{"compound": "tantalum disulfide", "space_group": "R-3m", "method": "PBE+D3(BJ)", "lowest ω_opt(Γ) (< 0 if imaginary) [cm^-1]": 225.2}
{"compound": "SrFeNO2", "space_group": "P4/mmm", "system": "-2% biaxial strain in the (001) plane", "method": "DFT (PBE)", "unit cell dimension a [Å]": 3.917, "length of lattice vector c [Å]": 3.634, "crystal density [g/cm³]": 5.644, "avg. NN distance rNN [Å]": 2.044, "shortest N–neighbor distance in the first coordination shell [Å]": 1.817, "longest center-to-vertex distance in the N coordination polyhedron [Å]": 1.817}
{"compound": "VGeSi", "space_group": "Fdd2", "method": "DFT (PBEsol)", "unit cell dimension a [Å]": 4.631, "length of lattice vector b [Å]": 8.484, "length of lattice vector c [Å]": 8.143, "crystal density [g/cm³]": 6.296, "avg. NN distance rNN [Å]": 2.501}
{"compound": "Ag3Cu3SnSb", "space_group": "Pmm2", "system": "P = 8 GPa", "method": "DFT (PBE)", "average DOS within approximately ±0.2 eV of the Fermi level [states/eV per atom]": 0.215}
{"compound": "ZrSnSe4", "space_group": "I-4", "method": "DFT-LDA", "atomic volume [Å3/atom]": 28.9}
{"compound": "Fe2Co5", "space_group": "I4/mmm", "method": "DFT-LDA", "remark": "doubtful", "average DOS within approximately ±0.2 eV of the Fermi level [states/eV per atom]": 1.543, "spin polarization near the Fermi level [%]": -12.60, "largest local magnetic moment (spin contribution) [Bohr magnetons]": 1.362}
{"compound": "ZrSiC2", "space_group": "P63mc", "method": "DFT (PBEsol)", "remark": "doubtful", "one-third of the trace of the high-frequency dielectric tensor": 18.14}
{"compound": "Cu6Ir3Pt", "space_group": "P-6m2", "method": "r2SCAN+SOC", "average DOS within approximately ±0.2 eV of the Fermi level [states/eV per atom]": 0.835}
{"compound": "alpha-Ga2O3", "space_group": "R-3c", "system": "-1% biaxial strain in the (0001) plane", "method": "DFT (PBE)", "unit cell dimension a [Å]": 5.015, "length of lattice vector c [Å]": 13.74, "crystal density [g/cm³]": 6.240, "avg. NN distance rNN [Å]": 1.944, "shortest O–neighbor distance in the first coordination shell [Å]": 1.944, "longest center-to-vertex distance in the O coordination polyhedron [Å]": 2.099, "experimental value": "unstrained Ga2O3 (α (corundum type), R-3c): a = 4.979, c = 13.429 Å (297 K, X-ray diffraction); unstrained Ga2O3 (α, R-3c): density 6.48 g/cm³ (293 K)"}
{"compound": "InAl2P2As", "space_group": "P3m1", "method": "PET-OMat-S (machine-learned potential)", "remark": "without LO-TO splitting", "ω_max(Γ) [cm^-1]": 409}
{"compound": "Si2CGe", "space_group": "I-42d", "system": "-1% (001) biaxial strain", "method": "PBE0@PBE", "computed minimum direct energy gap [eV]": 1.833}
{"compound": "B2 AlRu", "space_group": "Pm-3m", "method": "DFT (PBE)", "crystal density [g/cm³]": 7.850, "avg. NN distance rNN [Å]": 2.601, "unit cell dimension a [Å]": 3.003, "mean distance d_avg of the 8 nearest atoms from the Ru site [Å]": 2.601, "experimental value": "density 7.95 g/cm³ (B2), a = 2.992 Å (diffraction)"}
{"compound": "calcium chloride", "space_group": "Fm-3m", "method": "SevenNet-l3i5+D3(BJ) (machine-learned potential)", "atomic volume [Å3/atom]": 24.7, "experimental value": "CaCl2 (Pnnm): volume 28.09 Å³/atom (diffraction)"}
{"compound": "CdZn4Se5", "space_group": "I-4m2", "system": "under uniaxial strain of -0.8% in the [110] direction", "method": "DFT (PBE)", "atomic volume [Å3/atom]": 24.7}
{"compound": "InAl3C3", "space_group": "P-6m2", "method": "DFT (PBEsol)", "unit cell dimension a [Å]": 3.404, "length of lattice vector c [Å]": 9.433, "crystal density [g/cm³]": 4.067, "avg. NN distance rNN [Å]": 2.018, "shortest Al–neighbor distance in the first coordination shell [Å]": 1.965, "longest center-to-vertex distance in the Al coordination polyhedron [Å]": 2.129}
{"compound": "yttrium orthoaluminate", "space_group": "R-3", "method": "DFT (PBE)", "remark": "doubtful", "average electron effective mass [mₑ]": 0.59}
{"compound": "Ni6Ge2P", "space_group": "P-62m", "system": "+1% (0001) biaxial strain", "method": "DFT-LDA", "atomic volume [Å3/atom]": 11.1}
{"compound": "LuAgAs4O12", "space_group": "P-1", "method": "PET-MAD-S 1.6 (machine-learned potential)", "lowest ω_opt(Γ) (< 0 if imaginary) [cm^-1]": -141.4}
{"compound": "CdZn4STe4", "space_group": "Imm2", "method": "DFT (PBE)", "unit cell dimension a [Å]": 4.333, "length of lattice vector b [Å]": 21.50, "length of lattice vector c [Å]": 6.117, "crystal density [g/cm³]": 5.340, "avg. NN distance rNN [Å]": 2.567}
{"compound": "TiZrO4", "space_group": "R-3m", "system": "P = 5 GPa", "method": "LAK", "remark": "doubtful", "average electron effective mass [mₑ]": 2.23}
{"compound": "TiHf2NbO8", "space_group": "P2", "method": "HSE06 hybrid DFT", "largest local magnetic moment (spin contribution) [Bohr magnetons]": 0.783}
{"compound": "Ta2Nb3As5", "space_group": "R-3m", "method": "DFT-LDA", "average DOS within approximately ±0.2 eV of the Fermi level [states/eV per atom]": 0.804}
{"compound": "TaCrMoC3", "space_group": "P3m1", "method": "r2SCAN meta-GGA", "average DOS within approximately ±0.2 eV of the Fermi level [states/eV per atom]": 0.449, "spin polarization near the Fermi level [%]": 18.03, "largest local magnetic moment (spin contribution) [Bohr magnetons]": 2.132}
{"compound": "potassium metaantimonate", "space_group": "Pnma", "system": "+2.4% (100) biaxial strain", "method": "PET-OMAD-S (machine-learned potential)", "remark": "doubtful", "E_strain [meV per atom]": 13.35, "⟨σ∥⟩ (tension positive) [GPa]": 6.635}
{"compound": "InS", "system": "sheet, +1.6% uniaxial strain in its plane, at right angles to a shortest lattice vector", "method": "PET-OMAD-S+D3(BJ) (machine-learned potential)", "E_strain [meV per atom]": 1.282, "uniaxial stress as force per unit width (positive for tension) [N/m]": 0.822}
{"compound": "TaO2", "space_group": "P63/mmc", "method": "DFT-LDA", "average DOS within approximately ±0.2 eV of the Fermi level [states/eV per atom]": 0.897}
{"compound": "Re4SSe5Te2", "space_group": "Pm", "method": "PBE+D3(BJ)", "E_form [eV atom⁻¹]": -0.15}
{"compound": "TaSi2CGe2", "space_group": "P3m1", "method": "rSCAN", "computed Eg [eV]": 0.00}
{"compound": "iron trigallide", "space_group": "P4_2/mnm", "system": "+2.4% (001) biaxial strain", "method": "r2SCAN meta-GGA", "εzz (z normal to the (001) plane) [%]": -2.485}
{"compound": "CuMnHf2F11", "space_group": "C2/m", "method": "PBE+U", "atomic volume [Å3/atom]": 14.8}
{"compound": "Pb3SnO", "space_group": "Pm-3m", "method": "DFT (PBEsol)", "E_form [eV atom⁻¹]": -0.33}
{"compound": "HZO", "space_group": "P2_1/c", "method": "DFT (PBE)", "E_form [eV atom⁻¹]": -3.49}